{"compound": "Ca1 Cu1 Rh1", "space_group": "Pnma", "method": "r2SCAN+rVV10", "net magnetic moment μ [μB per atom]": 0.00}
{"compound": "zinc-blende GaP", "space_group": "F-43m", "method": "r²SCAN", "E_form [eV per atom]": -0.53, "experimental value": "formation enthalpy = -103.2 kJ/mol, or -0.5348 eV/atom (298 K, tin solution calorimetry)"}
{"compound": "Mg1 S3 Zn2", "space_group": "Cmc21", "method": "a hybrid's calculation of manganese's light (HSE06 ΔSCF on r2SCAN+U's structure, scaled to measurement)", "Eem(Mn²⁺) [eV]": 2.21}
{"compound": "Ba2Zn", "space_group": "I4/mmm", "method": "optB86b-vdW", "E_form [eV per atom]": -0.17}
{"compound": "Ba3 O9 Sc4", "space_group": "R-3", "method": "r²SCAN", "shear elastic modulus [GPa]": 67, "tensile modulus [GPa]": 172}
{"compound": "(113) Ce1 Ir1 Zn2 surface", "space_group": "Cmcm", "method": "r²SCAN", "surface energy σ [J/m^2]": 1.37}
{"compound": "N1 Sc2 Zn1", "space_group": "Cmcm", "method": "the RPA on the volume (on r2SCAN's orbitals)", "V0 (RPA) [Å³ per atom]": 15.10}
{"compound": "Ge4 S1 Se3", "space_group": "Pmn21", "method": "HSE06", "calculated smallest valence-to-conduction band separation at the same k-point [eV]": 1.08, "calculated Eg (with SOC) [eV]": 1.01, "mass density [g/cc]": 5.09, "formation energy ΔEcp relative to the most competing phases [meV per atom]": 102, "experimental value": "GeS0.25Se0.75 (alloy, Pnma): band gap = 1.27 eV (nanostructure, diffuse reflectance)"}